monoclinic Ru₃Pt₂Ni (C2/m, #12)
functional: HSE06 hybrid DFT
lowest optical phonon at the zone centre (negative if imaginary): 103.6 cm⁻¹

monoclinic ordered Pd₃Te₀.₅Se₃.₅ (Cm, #8)
functional: rVV10
density of states within about 0.4 eV of the Fermi level: 0.464 states/eV per atom

orthorhombic Pd₂Bi (Cmc2₁, #36)
functional: MACE-MPA-0 (machine-learned potential)
remark: without LO-TO splitting
top optical phonon: 146 cm⁻¹

trigonal KMnBiCl₆ (P312, #149), spins alternating (10-10) planes
functional: BEEF-vdW
largest spin moment on one atom: 4.484 μB

IrCo4Rh2 (R3m)
functional: MACE-MPA-0 (machine-learned potential)
remark: without LO-TO splitting
top optical phonon: 245 cm⁻¹

triclinic Zr₃S₂Te₂Se₂ (P1, #1), P1 order with 40% unlike pairs
functional: rev-vdW-DF2
volume: 26.4 Å³ per atom

orthorhombic CaGa₂Se₂Te₂ (Cccm, #66)
functional: AM05
hole mass (harmonic mean over directions): 0.528 m_e

Hg2Cd5S4Se3 (R3m)
functional: PET-OMAD-S (machine-learned potential)
bulk modulus: 55 GPa

triclinic FeCo₂NiPd (P1, #1)
functional: WC
density of states within about 0.4 eV of the Fermi level: 1.017 states/eV per atom
spin polarisation near the Fermi level: -60.92 %
largest spin moment on one atom: 2.647 μB

monoclinic C₆Cl₂N₄S₂ (P2₁/c, #14), at 2 GPa
functional: HSE06+D3
mean electron mass: 1.55 electron masses

tetragonal CaCoNiGe₂ (I-4m2, #119)
functional: PET-OMat-S (machine-learned potential)
bulk modulus: 86 GPa

WO3 (P4/nmm), +2.25% shear strain between [100] and [001]
functional: vdW-DF3-opt2
energy relative to the unstrained cell: 1.286 meV/atom
shear stress: 1.303 GPa

orthorhombic AgGaTe₂ (silver gallium ditelluride) (Ima2, #46)
functional: r2SCAN meta-GGA
energy relative to the P-4m2 order: 39.68 meV/atom

trigonal SrCd₂As₂ (P-3m1, #164), -0.8% uniaxial strain along [0001]
functional: DFT (PBEsol)
remark: without LO-TO splitting
top optical phonon: 170 cm⁻¹

tetragonal HfZr₄Hg (P4/mmm, #123), on the lattice of HfZr4Zn
functional: DFT-LDA
density of states within about 0.2 eV of the Fermi level: 0.956 states/eV per atom

K2NiF4-type distrontium stannate (I4/mmm, #139), at 6 GPa
functional: vdW-DF-cx
mean electron mass: 0.36 electron masses

hexagonal Ag₂UF₆ (P-62m, #189)
functional: DFT (PBEsol)
remark: without LO-TO splitting
top optical phonon: 451 cm⁻¹

triclinic As₂S₃ (diarsenic trisulfide) (P-1, #2)
functional: PBEsol+D3(BJ)
calculated band gap: 1.82 eV
lab value: As2S3 (amorphous): optical gap 2.32 eV (Tauc plot)

monoclinic ordered W₀.₅Mo₀.₅Se₀.₂₅Te₁.₇₅ (Cm, #8)
functional: r²SCAN+rVV10
lattice constant a: 28.92 Å
lattice constant b: 3.514 Å
lattice constant c: 6.089 Å
density: 8.411 g/cm³
mean distance to the nearest neighbour: 2.679 Å
β of the conventional cell: 102.1 °

rhombohedral Pt₃Ni₄ (R3, #146)
functional: PET-OMat-S (machine-learned potential)
energy of formation: -0.06 eV per atom

trigonal Ba₃N₂ (tribarium dinitride) (P-3m1, #164)
functional: r²SCAN+D3(BJ)-ATM
volume: 29.1 Å³ per atom

Fe3In (Pm-3n), on the lattice of Fe3Cd
functional: DFT-LDA
net moment: 1.76 μB per atom

hexagonal SrGa₂ (strontium digallide) (P6/mmm, #191), +1.5% uniaxial strain along [1-100]
functional: r2SCAN meta-GGA
lattice constant a: 4.353 Å
lattice constant c: 4.779 Å
density: 4.850 g/cm³
mean distance to the nearest neighbour: 2.814 Å
shortest distance from Sr to its first shell of neighbours: 3.451 Å
longest distance from Sr to its first shell of neighbours: 3.479 Å
lab value: unstrained SrGa2 (AlB2 type, P6/mmm): a = 4.344, c = 4.732 Å

orthorhombic Ta₂TiMoSi₄ (Pmm2, #25), +1% uniaxial strain along [010]
functional: HSE06 hybrid DFT
calculated band gap: 0.00 eV

trigonal PbBeZn₂Se₄ (P3m1, #156)
functional: SCAN
volume: 24.2 Å³ per atom

trigonal BaTiRuO₆ (P-31m, #162), at 4.5 GPa
functional: r2SCAN meta-GGA
lattice constant a: 5.247 Å
lattice constant c: 10.43 Å
density: 5.107 g/cm³
mean distance to the nearest neighbour: 1.990 Å
shortest distance from Ru to its first shell of neighbours: 1.911 Å
longest distance from Ru to its first shell of neighbours: 1.911 Å

ScPbIO6 (P312)
functional: MS-B86bl
reflectance at 589 nm: 15.69 %
refractive index at 589 nm: 2.312
extinction coefficient at 589 nm: 0.017
refractive index at 193 nm: 2.385
extinction coefficient at 193 nm: 1.077

C18H10Cl2 (P-1)
functional: CHGNet 0.3.0+D3(BJ) (machine-learned potential)
remark: doubtful: it relaxed to a cell whose proportions differ from the given one's by over 8%
volume: 10.5 Å³ per atom
lab value: volume 10.80 Å³/atom (293 K, diffraction)

orthorhombic MnPt₂Al (Cmmm, #65)
functional: LDA (VWN)
remark: not the ground state
net moment: 0.99 μB per atom

hexagonal TiNi₅ (P6₃/mmc, #194)
functional: TM
density of states within about 0.4 eV of the Fermi level: 1.261 states/eV per atom

BeZnSiGeAs4 (C2), C2 order
functional: DFT (PBEsol)
volume: 20.5 Å³ per atom

rhombohedral CuTeAsSe (R3m, #160)
functional: RPA@r²SCAN
energy of formation: 0.00 eV per atom